{"compound": "Pb3Bi2Te2Se4", "space_group": "R-3m, no. 166", "method": "r²SCAN+rVV10", "ρ_calc [g/cc]": 7.89, "decomposition energy (negative if stable) [meV per atom]": 0, "cohesive energy per atom [eV atom⁻¹]": 3.27}
{"compound": "Li3FeNbO5", "space_group": "P-1, no. 2", "method": "r²SCAN+U", "remark": "the magnetic order is undecided", "magnetization M [μB/atom]": 0.0}
{"compound": "CaMg2", "space_group": "P6/mmm, no. 191", "system": "nonmagnetic calculation", "method": "PBE", "volume [Å^3/atom]": 29, "measured": "CaMg2 (P63/mmc): volume = 28.62 Å³/atom (diffraction)"}
{"compound": "Ba4ZnRuO8", "space_group": "C2/m, no. 12", "method": "r2SCAN", "magnetization M [μB/atom]": 0.0}
{"compound": "chromium thiochloride", "space_group": "P3m1, no. 156", "method": "r²SCAN+rVV10", "volume [Å^3/atom]": 20}
{"compound": "Bi2CoMnO6", "space_group": "C2/c, no. 15", "method": "r2SCAN", "magnetization M [μB/atom]": 0.0}
{"compound": "CuFeCl4", "space_group": "Cmcm, no. 63", "method": "r²SCAN+rVV10", "magnetization M [μB/atom]": 0.0}
{"compound": "Na2NiFeO4", "space_group": "I-4, no. 82", "method": "the learned potential PET-OMATPES, at its own relaxed structure and not DFT's", "MLIP-relaxed volume [Å^3/atom]": 12.80, "MLIP formation energy (MLIP-relaxed structures) [eV atom⁻¹]": -1.446, "ML-potential decomposition energy (negative if stable, all structures relaxed with the same potential) [meV per atom]": 104}
{"compound": "rubidium cobalt trichloride", "space_group": "Pm-3m, no. 221", "system": "transition: Néel", "method": "r²SCAN+U+rVV10 fit to orders", "T_N^MF (total-energy mapping) [K]": 302, "Curie-Weiss temperature from energy mapping [K]": -366, "spin-wave bandwidth from exchange constants fitted to magnetic orderings [meV]": 52, "magnon speed from a fit to the energies of magnetic configurations [km/s]": 22.4}
{"compound": "cubic perovskite SrFeO3", "space_group": "Pm-3m", "method": "r²SCAN+U", "shear modulus [GPa]": 102.5, "tensile modulus [GPa]": 255}
{"compound": "diantimony trisulfide", "space_group": "Pnn2, no. 34", "method": "r²SCAN, on the structure from r²SCAN+rVV10", "high-frequency dielectric constant calculated with r2SCAN": 8.27, "measured": "Sb2S3 (Pnma): electronic permittivity = 7.2 (in the basal plane, 320 K, infrared reflectance)"}
{"compound": "CaEu4Cl4F6", "space_group": "I4/mmm, no. 139", "method": "r2SCAN", "ΔE_f [eV atom⁻¹]": -3.6}